Computed values

monoclinic Gd(NO₃)(OH)₂ (P2₁) by BLYP (remark: in its own antiferromagnetic order) => net spin moment 0.0 μB/atom
BaCrO4 (Pnma), on the r2SCAN structure by an optimally tuned hybrid with spin-orbit coupling => theoretical direct gap Eg^dir 5.17 eV [experiment: band gap = 2.6 eV]
wulfenite (PbMoO₄) (I4₁/a), at the r2SCAN+D4 geometry by r2SCAN (remark: of the electrons alone, at long wavelengths) => real part of the refractive index 2.21, optical anisotropy Δn 0.0846 [experiment: refractive index = 2.39 (at 633 nm), size of the birefringence = 0.121 (wulfenite, at 589 nm)]
zinc-blende CdSe by r2SCAN => average volume per atom 29 Å3/atom [experiment: CdSe (P63mc): volume = 28.05 Å³/atom (diffraction)]
bertrandite Be₄Si₂O₇(OH)₂ by BEEF-vdW => E_form -2.5 eV atom⁻¹
tetragonal BiOI by optB86b-vdW (remark: without LO-TO splitting) => highest phonon wavenumber at q = 0 (without LO–TO splitting) 427 1/cm
trigonal CsNO₃ (P3₁) by BEEF-vdW => E_form -1.0 eV atom⁻¹ [experiment: formation enthalpy = -506 kJ/mol (298 K)]
monoclinic CoP₂ (P2₁/c) by BLYP => lattice constant a 5.661 Å, cell length b 5.650 Å, lattice parameter c 5.718 Å, unit-cell angle β 113.58 deg [experiment: a = 5.55, b = 5.54, c = 5.61 Å (powder, on the paper's own axes)]
Co2MnGe (Fm-3m) by PBE0 (remark: in its own antiferromagnetic order) => net spin moment 0.0 μB/atom [experiment: saturation moment per atom = 1.27 μB (low temperature compared to Tc, SQUID magnetometry)]
chalcopyrite ZnGeP₂ by PBE => high-frequency dielectric constant 12.3 [experiment: electronic permittivity = 10.07 (chalcopyrite)]
orthorhombic FeOCl (Pmmn) by revPBE+D3 (remark: D3 may have made this false) => lattice constant a 3.368 Å, cell length b 3.679 Å, lattice parameter c 7.904 Å [experiment: a = 3.302, b = 3.78, c = 7.917 Å (diffraction, on the paper's own axes)]
orthorhombic SbF₃ (Ama2) by PBE0 => E_form -2.4 eV atom⁻¹ [experiment: formation enthalpy = -915.5 kJ/mol (orthorhombic, 298 K)]